DFT results

PBE predicts that Ga3PAs2 [Imm2] has a calculated band-gap energy of 0.6 eV. HSE06@PBE gives CdCl2-type MgCl2 (+2% (0001) biaxial strain) a calculated band-gap energy of 6.7 eV. In the lab, unstrained MgCl2 (R-3m) shows a band gap of 9.2 eV. PBEsol predicts that Ta5N6 [P6_3/mcm] has a calculated band-gap energy of 0.0 eV. GW (G₀W₀@PBE) predicts that rutile-type MgF2 has a calculated band-gap energy of 11.1 eV. In experiments on it, the band gap is 12.4 eV (reflectance). HSEsol gives ScNbO4 [P-4m2] a calculated band-gap energy of 3.3 eV. When ScNbO4 (monoclinic wolframite-type, P2/c) is measured, the band gap is 4.8 eV (powder, UV-vis diffuse reflectance). PBEsol0 predicts that Cs4SnS4 [P-43m] has a calculated band-gap energy of 3.9 eV. PBE0 gives ScB3N4 [P3m1] a calculated band-gap energy of 3.4 eV. PBE0 gives ordered In0.5Ga0.5P [P3m1] (-3% (0001) biaxial strain) a calculated band-gap energy of 2.4 eV. Measurements on unstrained In0.5Ga0.5P (phase not stated) find a band gap of 1.8 eV.